compound; symmetry; case; functional; remark; result; experiment
rhombohedral TiPtN2; R-3m; under an applied pressure of 15 GPa; PBEsol; -; "density of electronic states g(E) within roughly 0.2 eV on either side of the Fermi level 0.676 states/eV per atom; mean magnitude of the group velocity on the Fermi surface 3.548 10⁵ m/s"; -
hexagonal CuRu; P-6m2; -; PBE; -; "density of electronic states g(E) within roughly 0.2 eV on either side of the Fermi level 1.314 states/eV per atom; mean magnitude of the group velocity on the Fermi surface 3.478 10⁵ m/s"; -
tetragonal Al2RuCo; P4/mmm; -; PBEsol; -; "density of electronic states g(E) within roughly 0.2 eV on either side of the Fermi level 0.549 states/eV per atom; mean magnitude of the group velocity on the Fermi surface 4.055 10⁵ m/s; Voigt–Reuss–Hill shear modulus 117.8 GPa; E_VRH 296.3 GPa; C11 323.0 GPa; C12 134.5 GPa"; -
MgSn3; Cmmm; on the lattice of MgIn3; PBE; doubtful: the k-mesh, or the interpolation on it, may be too coarse; "density of electronic states g(E) within roughly 0.2 eV on either side of the Fermi level 0.517 states/eV per atom; mean magnitude of the group velocity on the Fermi surface 8.913 10⁵ m/s"; -
IrO2; P42/mnm; -; PBE; -; density of electronic states g(E) within roughly 0.2 eV on either side of the Fermi level 0.505 states/eV per atom; -
hexagonal Ni2ScSe3F; P-6m2; lattice parameters set to ScZn2Se3F values; PBEsol; -; density of electronic states g(E) within roughly 0.2 eV on either side of the Fermi level 0.735 states/eV per atom; -
orthorhombic ordered Zr0.5Hf0.5N; Pmmn; -; LDA; -; density of electronic states g(E) within roughly 0.2 eV on either side of the Fermi level 0.269 states/eV per atom; -
MgAl2CGe; P3m1; at 1.5 GPa; WC; -; density of electronic states g(E) within roughly 0.2 eV on either side of the Fermi level 0.163 states/eV per atom; -
AgInCuSn; Pm; -2.4% biaxial strain in the (001) plane; PBEsol; -; "density of electronic states g(E) within roughly 0.2 eV on either side of the Fermi level 0.344 states/eV per atom; strain energy 6.429 meV/atom"; -
monoclinic Bi2In2Ni3; C2/m; (100) biaxial strain, ε = +3%; r2SCAN; -; "density of electronic states g(E) within roughly 0.2 eV on either side of the Fermi level 0.543 states/eV per atom; strain energy 11.68 meV/atom; mean in-plane normal stress in the tension-positive convention 2.952 GPa"; -
GaBiI; P-3m1; -; rev-vdW-DF2; doubtful; density of electronic states g(E) within roughly 0.2 eV on either side of the Fermi level 0.431 states/eV per atom; -
cubic RuPd3; Pm-3m; -; PW91; doubtful; "density of electronic states g(E) within roughly 0.2 eV on either side of the Fermi level 1.601 states/eV per atom; mean magnitude of the group velocity on the Fermi surface 2.992 10⁵ m/s"; -
hcp Cu; P63/mmc; -; PW91; -; "density of electronic states g(E) within roughly 0.2 eV on either side of the Fermi level 0.301 states/eV per atom; mean magnitude of the group velocity on the Fermi surface 10.63 10⁵ m/s"; -
orthorhombic NiCoGeSi; Pmn2_1; lattice parameters set to NiPtGeSi values; PBE; -; density of electronic states g(E) within roughly 0.2 eV on either side of the Fermi level 0.433 states/eV per atom; -
bcc Co; -; -; PBEsol; -; "density of electronic states g(E) within roughly 0.2 eV on either side of the Fermi level 1.481 states/eV per atom; mean magnitude of the group velocity on the Fermi surface 3.213 10⁵ m/s; spin polarization ratio near the Fermi energy -79.74 %; largest on-site spin moment 1.750 μB"; Co (Im-3m): ordered moment 1.7 μB (film, for Co)
orthorhombic Sn2GePb7; Imm2; -; TPSS; -; density of electronic states g(E) within roughly 0.2 eV on either side of the Fermi level 0.230 states/eV per atom; -
rhombohedral CuMgPCl; R3m; -; r2SCAN+D3(BJ); -; "density of electronic states g(E) within roughly 0.2 eV on either side of the Fermi level 0.256 states/eV per atom; mean magnitude of the group velocity on the Fermi surface 6.374 10⁵ m/s"; -
Ti4ZnGeC2; P-6m2; +1% biaxial strain in the (10-10) plane; PBE; -; "density of electronic states g(E) within roughly 0.2 eV on either side of the Fermi level 0.495 states/eV per atom; strain energy 2.263 meV/atom; mean in-plane normal stress in the tension-positive convention 2.915 GPa"; -
tetragonal PdCoFe2; P4/mmm; (001) biaxial strain, ε = -4.5%; r2SCAN; -; "density of electronic states g(E) within roughly 0.2 eV on either side of the Fermi level 0.596 states/eV per atom; mean magnitude of the group velocity on the Fermi surface 4.227 10⁵ m/s; spin polarization ratio near the Fermi energy -56.01 %; largest on-site spin moment 3.124 μB"; -
TlBiMo2O6; Pmm2; -; TPSS; -; density of electronic states g(E) within roughly 0.2 eV on either side of the Fermi level 0.281 states/eV per atom; -
trigonal Ge2SbGaTe5; P3m1; ε_biax = -4.5% in the (0001) plane, all other strains zero; LDA; doubtful; density of electronic states g(E) within roughly 0.2 eV on either side of the Fermi level 0.344 states/eV per atom; -
layered perovskite MoSr2O4; -; -; PBE; -; density of electronic states g(E) within roughly 0.2 eV on either side of the Fermi level 0.366 states/eV per atom; -
trigonal VTiHfN3; P3m1; -; PBEsol; doubtful; density of electronic states g(E) within roughly 0.2 eV on either side of the Fermi level 0.502 states/eV per atom; -
Ni; -; under an applied pressure of 3 GPa; r2SCAN; -; "density of electronic states g(E) within roughly 0.2 eV on either side of the Fermi level 1.256 states/eV per atom; mean magnitude of the group velocity on the Fermi surface 3.484 10⁵ m/s; spin polarization ratio near the Fermi energy -77.44 %; largest on-site spin moment 0.741 μB"; Ni (Fm-3m) at ambient pressure: ordered moment 0.62 μB (for Ni, neutron scattering)
cubic CuLi3; Pm-3m; lattice parameters set to Au3Cu values; WC+SOC; -; "density of electronic states g(E) within roughly 0.2 eV on either side of the Fermi level 0.383 states/eV per atom; mean magnitude of the group velocity on the Fermi surface 6.177 10⁵ m/s"; -
NaSb; P63/mmc; started as NiAs type; LDA; doubtful; "density of electronic states g(E) within roughly 0.2 eV on either side of the Fermi level 0.493 states/eV per atom; mean magnitude of the group velocity on the Fermi surface 3.421 10⁵ m/s"; -
monoclinic CuAgS2; P2_1/c; -; PBE+D3(BJ); -; density of electronic states g(E) within roughly 0.2 eV on either side of the Fermi level 0.393 states/eV per atom; -
monoclinic Ti3ZrSi3Ge; Pm; -; WC; -; density of electronic states g(E) within roughly 0.2 eV on either side of the Fermi level 0.312 states/eV per atom; -
tetragonal Ta2S5; I4/mmm; -; revPBE; -; density of electronic states g(E) within roughly 0.2 eV on either side of the Fermi level 0.436 states/eV per atom; -
tetragonal ordered Mg0.5Cd0.5Te; P4/mmm; under uniaxial strain of -0.5% in the [001] direction; LDA; -; "density of electronic states g(E) within roughly 0.2 eV on either side of the Fermi level 0.277 states/eV per atom; mean magnitude of the group velocity on the Fermi surface 4.702 10⁵ m/s; strain energy 0.156 meV/atom; applied uniaxial stress (σ > 0 for tension) -0.434 GPa"; -
trigonal Al2Ti4CN; P-3m1; -; PBE; -; density of electronic states g(E) within roughly 0.2 eV on either side of the Fermi level 0.447 states/eV per atom; -
monoclinic Sn4CuAu3; P2/m; -; r2SCAN; -; density of electronic states g(E) within roughly 0.2 eV on either side of the Fermi level 0.321 states/eV per atom; -